Simulation summary

Crystal, Symmetry, expt., Method, Result
ScTa2NSe5, P-1, -, r2SCAN+rVV10, crystal density 6.67 g/cm³; energy of cohesion 5.45 eV atom⁻¹; N(E_F) 0.08 per eV per atom
rhombohedral LiMoN2, "R3m, rhombohedral", -, DFT (PBEsol), "mean linear thermal expansion coefficient at 300 K (full QHA, PBEsol) 14.7 ppm/K; PBEsol percentage of the other modes' thermal expansion cancelled at 300 K by phonons that stiffen on expansion 0.0 %"
tetragonal BaHI, "P4/nmm, tetragonal", -, r2SCAN meta-GGA, formation energy -1.45 eV atom⁻¹
tetragonal GeLi, "I4_1/amd, tetragonal", "GeLi (I41/a): volume 17.23 Å³/atom (293 K, diffraction)", r2SCAN meta-GGA, volume 15.8 Å^3/atom
rhombohedral CaCl3Li, "R3c, rhombohedral", -, HSE06 hybrid DFT, theoretical electronic band gap 7.27 eV
Rb2H2TeSe, C2/m, -, r2SCAN+rVV10, total magnetic moment per atom 0.00 Bohr magnetons per atom
NBrO2F6, Cmmm, -, "a learned potential, harmonic, on a structure that the potential relaxed and DFT didn't", "MLIP-predicted lowest ω_opt(Γ) (< 0 if imaginary) -17 cm^-1; MLIP highest zone-center phonon frequency without the non-analytical correction 2441 cm^-1; minimum phonon frequency over cell-doubling q-points with a machine-learned interatomic potential (negative values denote imaginary frequencies) -39 cm^-1; wavenumber of the largest imaginary mode from a machine-learned force field (written as negative, 0 if absent) -39 cm^-1; MLIP maximum phonon frequency 2459 cm^-1"
trigonal Cl3NaS3Zr2, "P31m, trigonal", -, the Bethe-Salpeter equation (on r2SCAN's bands), Bethe-Salpeter binding energy E_b of the first singlet exciton 0.985 eV; energy separation from S_1 to the first bright excitonic state 90 meV; total oscillator strength of the lowest bright exciton 3.54 per nm³; first bright exciton's oscillator strength in its most strongly absorbed polarisation 5.3 per nm³; ΔE_ST 218.6 meV
KInH3, Pm-3m, -, r2SCAN meta-GGA, volume 15.0 Å^3/atom
TbNi2P2, I4/mmm, volume 14.01 Å³/atom (diffraction), r2SCAN meta-GGA, volume 13.9 Å^3/atom
orthorhombic SSn, "Pnma, orthorhombic", density 5.08 g/cm³ (orthorhombic), vdW-DF-cx, crystal density 5.29 g/cm³; energy relative to competing phases -117 meV per atom
rock-salt LaSe, Fm-3m, "electron–phonon coupling constant 0.42 (by McMillan's formula, quoted in Table S2 with specific-heat data)", linear response in PBEsol, λ 0.36
hexagonal Au2Ba, "P6/mmm, hexagonal", volume 27.44 Å³/atom (diffraction), r2SCAN meta-GGA, volume 28.4 Å^3/atom
ScRh4In3, Im-3m, -, r2SCAN meta-GGA, crystal density 10.15 g/cm³; energy relative to competing phases 3 meV per atom; energy of cohesion 4.85 eV atom⁻¹; N(E_F) 0.44 per eV per atom
CaGe2Br6, P-31m, -, r2SCAN+rVV10, total magnetic moment per atom 0.00 Bohr magnetons per atom
rock salt PbTe, -, electronic permittivity 32.8 (low temperature), r2SCAN meta-GGA, ε_∞ 23.45